According to revPBE+D3, CuMnO2 (space group C2/m) has an elastic constant C33 of 358 GPa, an elastic constant C44 of 26.5 GPa and an elastic constant C66 of 38.4 GPa. In the lab, AlBr3 (P21/c) shows a formation enthalpy of -527.2 kJ/mol (monoclinic, 298 K). At the DFT-HSE06 level, monoclinic AlBr3 (aluminium bromide) (space group P2_1/c, #14) (remark: it relaxed far from the starting structure) shows a formation energy of -1.25 eV per atom. According to revPBE+D3, B19 TiPd has a spin moment of Ti of 0.00 μB. At the DFT-r2SCAN level, rhombohedral Bi2MnTe4 (manganese bismuth telluride) (space group R-3m, #166) shows an elastic constant C33 of 22.3 GPa, an elastic constant C44 of 9.7 GPa and an elastic constant C66 of 21.4 GPa. At the LAK level, orthorhombic samarium chromite shows a formation energy of -3.20 eV per atom. Experimentally, AuIn2 (Fm-3m) has a Debye temperature of 187 K (CaF2 type, calorimetric, extrapolated to 0 K). At the RPBE level, cubic AuIn2 (space group Fm-3m, #225) shows a longitudinal speed of sound of 2.73 km/s, a transverse speed of sound of 1.35 km/s and a Debye temperature of 153 K. In the lab, LiN3 (C2/m) shows a formation enthalpy of 10.8 kJ/mol (298 K). According to rVV10, monoclinic LiN3 (lithium azide) (space group C2/m, #12) has a formation energy of -0.21 eV per atom. According to PBE0, hexagonal LuMnO3 (lutetium manganite) (space group P6_3cm, #185) has an elastic constant C33 of 362 GPa, an elastic constant C44 of 109 GPa and an elastic constant C66 of 60.8 GPa. In experiments on Na2O (Fm-3m), the formation enthalpy is -99.4 kcal/mol (anti-fluorite, 298 K). According to HSE06+D3, Na2O (space group Fm-3m) has a formation energy of -1.38 eV per atom. At the vdW-DF-cx level, NaB3O5 (space group P21/c) shows a calculated band gap of 5.39 eV. According to HSE06+D3, tetragonal Na2Ti2As2O (space group I4/mmm, #139) has a spin moment of Ti of 0.52 μB. In experiments on ZnCr2O4 (Fd-3m), the highest zone-centre phonon is 692 cm⁻¹ (cubic spinel, single crystal, Raman scattering). At the vdW-DF3-opt2 level, spinel zinc chromite (remark: without LO-TO splitting) shows a highest zone-center phonon of 664 cm⁻¹. Experiment gives SrTiO3 (Pm-3m) an electronic permittivity of 6.2 (square of refractive index). According to revPBE+D3, cubic strontium titanium oxide has an electronic permittivity of 6.21. When Ba2SiO4 (Pnma) is measured, the volume is 15.84 Å³/atom (diffraction). At the DFT-r2SCAN level, orthorhombic barium orthosilicate (space group Pnma, #62) shows a volume of 16.0 Å³ per atom. In experiments on InN (F-43m), the highest zone-centre phonon is 457 cm⁻¹ (film, Raman scattering). According to MS2, wurtzite InN (space group P63mc) (remark: without LO-TO splitting) has a highest zone-center phonon of 564 cm⁻¹. In experiments on PbMoO4 (I41/a), the refractive index is 2.26 (scheelite, single crystal, 298 K) and the size of the birefringence is 0.12 (wulfenite, single crystal, at 589 nm). At the r²SCAN with independent particles and HSE06's gap, at 589 nm level, wulfenite (lead(II) molybdate) (structure relaxed at the r²SCAN level) shows a refractive index of 2.36 and a birefringence of 0.107. In the lab, CsYZnSe3 (Cmcm) shows a band gap of 2.41 eV (orthorhombic, single crystal, (010) face). According to LAK, orthorhombic CsYZnSe3 (space group Cmcm, #63) (lattice parameters and atomic positions from r2SCAN+rVV10) has a calculated least direct gap of 2.85 eV. When Ca (Fm-3m) is measured, the volume is 43.34 Å³/atom (diffraction). According to rVV10, fcc calcium (space group Fm-3m, #225) has a volume of 40.5 Å³ per atom. According to DFT (LDA), alpha-chromic oxide (remark: the highest polar mode's) has a TO phonon at Γ of 669 cm⁻¹. In the lab, C (Fd-3m) shows a bulk modulus of 442 GPa (diamond). According to BEEF-vdW, C (space group Fd-3m) has a bulk modulus of 430 GPa. At the r²SCAN0 level, RTA (rubidium titanyl arsenate) shows a static dielectric constant of 15.6. Measurements on ZnCO3 (R-3c) find a bulk modulus of 124 GPa (compression equation of state). At the HSE06, Reuss's bound, as under hydrostatic pressure level, smithsonite (ZnCO3) (space group R-3c) shows a bulk modulus of 122 GPa. According to HSE06+D3, orthorhombic EuCdGeS4 (space group Ama2, #40) has a spin moment of Eu of 6.89 μB. At the r²SCAN0 level, phenakite-type lithium tetrafluoroberyllate shows a calculated least direct gap of 11.34 eV. Experimentally, Cs2NaBiCl6 (Fm-3m) has a volume of 31.87 Å³/atom (298 K, diffraction). According to DFT-PBE, elpasolite cesium sodium bismuth chloride has a volume of 33.8 Å³ per atom. At the r²SCAN+D3 level, ilmenite-type cobalt metatitanate shows a calculated least direct gap of 1.36 eV. In experiments on LaAg (Pm-3m), the bulk modulus is 48.9 GPa (270 K, from measured elastic constants). At the revPBE level, CsCl-type LaAg (space group Pm-3m, #221) shows a bulk modulus of 46 GPa. At the r²SCAN+rVV10 level, monoclinic LuCd4O(BO3)3 (space group Cm, #8) shows a cohesive energy of 5.46 eV per atom. According to r²SCAN0, monoclinic CsSbS2 (space group P2_1/c, #14) (lattice parameters and atomic positions from r2SCAN+rVV10) has a calculated least direct gap of 3.66 eV. According to HSEsol, L12 uranium trialuminide has a spin moment of U of 2.38 μB. Measurements on CoPt3 (Pm-3m) find a saturation moment per atom of 0.61 μB. According to revPBE, CoPt3 (space group Pm-3m) (remark: in its own antiferromagnetic order) has a magnetic moment of 0.00 μB per atom. Experimentally, Cs2HgSn3S8 (P212121) has a volume of 30.25 Å³/atom (293 K, diffraction). According to vdW-DF-cx, Cs2HgSn3S8 (space group P212121) has a volume of 29.8 Å³ per atom.